Simulation summary

Calculations on IrV3O9 [C2/c, No. 15] with r²SCAN+U+rVV10 yield a volume of 15.0 Å³ per atom.
Calculations on Sr4Re6O19 [Pn-3, No. 201] with r2SCAN yield a volume of 13.6 Å³ per atom.
Calculations on BaGaBi [P3m1, No. 156] with r2SCAN yield a volume of 34.1 Å³ per atom.
Calculations on NbVB2 [Amm2, No. 38] with r2SCAN yield a volume of 10.3 Å³ per atom.
Calculations on Cs2HgGe4Te8 [I-42m, No. 121] with r²SCAN+rVV10 yield a volume of 41.9 Å³ per atom.
With r²SCANh, we obtain for BeCN2 [I-42d] a volume of 9.4 Å³ per atom.
With r²SCAN+rVV10, we obtain for MgBe7Te8 [P213, No. 198] a volume of 23.6 Å³ per atom.
With r2SCAN, we obtain for Cu2CdZnTe4 [Pmn21] a volume of 28.1 Å³ per atom.
With r2SCAN, we obtain for TaCoCuAl [F-43m, No. 216] a volume of 13.3 Å³ per atom.
With r2SCAN, we obtain for V4P3S [Pmm2, No. 25] a volume of 14.2 Å³ per atom.
Calculations on Bi2TeS2 [R3m, No. 160] with r²SCAN+rVV10 yield a volume of 28.9 Å³ per atom.
Calculations on C8F [P-6m2, No. 187] with r2SCAN yield a volume of 10.1 Å³ per atom.
With r2SCAN, we obtain for SiO2 [Ia-3, No. 206] a volume of 12.6 Å³ per atom. In experiments on SiO2 (P3221), the volume is 13.03 Å³/atom (diffraction).
Calculations on LiVO3 [R3c] with r²SCAN+rVV10 yield a volume of 9.3 Å³ per atom.
Calculations on Y2GeO5 [C2/c, No. 15] with HSE06 yield a volume of 14.2 Å³ per atom. Experiment gives it a volume of 14.09 Å³/atom (300 K, diffraction).
With r2SCAN, we obtain for La2NiTiO6 [P-1, No. 2] a volume of 12.1 Å³ per atom.
With r2SCAN, we obtain for Li6Y2Mg11 [R-3m, No. 166] a volume of 22.6 Å³ per atom.
Calculations on YAuC [C2/m, No. 12] with r2SCAN yield a volume of 19.0 Å³ per atom.
Calculations on BaSn2WO6 [R-3, No. 148] with r2SCAN yield a volume of 16.4 Å³ per atom.
With r2SCAN, we obtain for BaRu3Ge2 [P6/mmm, No. 191] a volume of 18.6 Å³ per atom.
Calculations on Cu3In8GaSe14 [P1, No. 1] with r2SCAN yield a volume of 27.6 Å³ per atom.
Calculations on Co3Si2P4 [P21/c, No. 14] with r2SCAN yield a volume of 12.9 Å³ per atom.
Calculations on Sr(NH3)2Te [Fddd, No. 70] with r²SCAN+rVV10 yield a volume of 14.7 Å³ per atom.
Calculations on ZrNb2 [P-3m1, No. 164] with r2SCAN yield a volume of 19.5 Å³ per atom.
With HSE06, we obtain for chalcopyrite CuInTe2 a volume of 30.6 Å³ per atom. Experiment gives it a volume of 29.33 Å³/atom (diffraction).
Calculations on hexagonal CrSi2 with r2SCAN yield a volume of 11.6 Å³ per atom. In experiments on CrSi2 (P6222), the volume is 12.02 Å³/atom (diffraction).
Calculations on AuIn4Te2 [P-3m1] with r²SCAN+rVV10 yield a volume of 29.9 Å³ per atom.
With r²SCAN+rVV10, we obtain for Cd2ZnBe7Te10 [Pmm2, No. 25] a volume of 25.1 Å³ per atom.
With PBEsol, we obtain for Pt2CuAl4 [R-3m, No. 166] a volume of 15.1 Å³ per atom.
Calculations on V2RuSi [P4122] with r2SCAN yield a volume of 12.7 Å³ per atom.
With r²SCANh, we obtain for Ti2PoO6 [Pnma, No. 62] a volume of 11.5 Å³ per atom.
Calculations on CoV2O6 [Pbcn, No. 60] with r²SCAN+U yield a volume of 10.0 Å³ per atom. Experimentally, CoV2O6 (C2) has a volume of 11.12 Å³/atom (diffraction).